Simulation summary

1. Zr₃W₃Ir₂ (Pmm2, orthorhombic), on the lattice of Zr3Nb3Ir2: HSE06 density of states within about 0.2 eV of the Fermi energy 0.552 states/eV per atom
2. HgBe3S3Se (Pmm2): B3PW91 theoretical band gap 3.2 eV
3. SnS (P4/nmm, tetragonal): HSEsol theoretical band gap 0.6 eV [measured: SnS (orthorhombic (GeS-type, Pnma)): band gap 1.16 eV (single crystal, 20 K, x-polarised optical absorption)]
4. Sc4ZrAg5 (P4/mmm): r²SCAN E_f -0.2 eV/atom
5. rhombohedral LaCuO₃, -0.5% biaxial strain in the (0001) plane: r²SCAN cell parameter a 5.469 Å, unit-cell parameter c 13.22 Å, theoretical density 7.288 g/cm^3, ⟨dNN⟩ 2.048 Å, smallest first-neighbour distance of copper 1.943 Å, longest Cu bond length in the first coordination shell 1.943 Å [measured: unstrained LaCuO3 (trigonal, R-3c): a = 5.499, c = 13.217 Å]
6. AuPd₃ (Cmmm, orthorhombic): MS2 density of states within about 0.2 eV of the Fermi energy 1.445 states/eV per atom, mean Fermi velocity ⟨vF⟩ 2.769 10⁵ m/s
7. C₆H₆AlIO₂ (P1̄, triclinic), at 1 GPa: rVV10 (remark: doubtful) electron band mass 2.71 m₀
8. InTe2 (P-3m1): PBEsol incompressibility 53 GPa
9. HgCd₄S₅ (I4̄, tetragonal): PBEsol E_f -0.5 eV/atom
10. ZrSSe (P6₃mc, hexagonal), on the lattice of SnSSe: LDA+SOC hole eff. mass (directional harmonic avg.) 0.277 m₀
11. HfTiPt9In (I4/mmm), at 4 GPa: LDA (VWN) density of states within about 0.4 eV of the Fermi energy 0.407 states/eV per atom
12. Sr2Pd4As3Pb (P-4m2): PBEsol cell volume per atom 21 Å³ per atom
13. AlB₅N₄P₂ (P6̄m2, hexagonal): MS-B86bl electron band mass 0.40 m₀
14. C2CdN2Se2 (C2/m), at 0.5 GPa: r2SCAN+D3(BJ) cell volume per atom 19 Å³ per atom
15. MgPdAu₆ (I4/mmm, tetragonal): BLYP density of states within about 0.2 eV of the Fermi energy 0.294 states/eV per atom
16. AgGa3AsPSe2 (P1): HSE06 E_f -0.5 eV/atom
17. tetradymite Bi₂Te₂S, +2.25% shear strain between [1-100] and [0001]: r2SCAN+D3(BJ) theoretical band gap 0.6 eV [measured: unstrained Bi2Te2S (R-3m): band gap 0.22 eV (polycrystal, from the Seebeck coefficient against temperature)]
18. HgSnSeTe (P3m1, trigonal): r2SCAN+rVV10 theoretical density 6.722 g/cm^3, ⟨dNN⟩ 2.781 Å, cell parameter a 4.290 Å, unit-cell parameter c 16.30 Å, avg. NN distance at the Hg site (4 neighbors) 2.728 Å
19. HfS₂O₆ (P3̄m1, trigonal): optPBE-vdW cell volume per atom 15 Å³ per atom
20. Ba4Zr3O10 (I4/mmm), at 12 GPa: r²SCAN cell parameter a 4.108 Å, unit-cell parameter c 29.48 Å, theoretical density 6.561 g/cm^3, ⟨dNN⟩ 2.209 Å, smallest first-neighbour distance of zirconium 2.054 Å, longest Zr bond length in the first coordination shell 2.081 Å
21. Ar (R3̄m, rhombohedral): PET-OMAD-S+D3(BJ) (machine-learned potential) cell volume per atom 39 Å³ per atom
22. Hf₅C₄O (R3̄m, rhombohedral), -3% uniaxial strain along [11-20], other dimensions held: PET-MAD-S 1.6 (machine-learned potential) energy relative to the unstrained structure 15.22 meV atom⁻¹, uniaxial stress σ (positive in tension) -13.45 GPa
23. Ga4TeSe3 (Cm): LDA theoretical band gap 0.6 eV
24. 2H-MoTe₂: rVV10 electron band mass 0.54 m₀
25. C₆H₃Cl₃ (C2/c, monoclinic), at 1 GPa: rVV10 (remark: doubtful) electron band mass 2.76 m₀
26. W₂S₃Se (R3m, rhombohedral), -1.2% biaxial strain in the (0001) plane: rVV10 theoretical band gap 0.8 eV
27. Ba₃FeSn₂O₉ (P3̄m1, trigonal), -0.8% uniaxial strain along [11-20]: HSE06 largest atomic spin magnetic moment 3.809 μB
28. Sc₈AsP₃S₄ (R3̄m, rhombohedral): PET-OMAD-S (machine-learned potential) incompressibility 99 GPa
29. MgCdSTe (Amm2): r²SCAN (remark: doubtful: it relaxed to a cell whose proportions differ from the given one's by over 8%) E_f -0.8 eV/atom
30. V₃Ni (Pm3̄n, cubic), +1.2% biaxial strain in the (001) plane: PBEsol density of states within about 0.2 eV of the Fermi energy 1.527 states/eV per atom, energy relative to the unstrained structure 4.708 meV atom⁻¹, average in-plane stress (tensile positive) 5.110 GPa
31. Ca₃LaPd₄ (P4/mmm, tetragonal): MACE-MPA-0 (machine-learned potential) E_f -0.7 eV/atom
32. Fe₄NiGa₂ (R3̄m, rhombohedral), +1.5% biaxial strain in the (0001) plane: PBEsol+SOC total magnetic moment per atom 1.2 μ_B/atom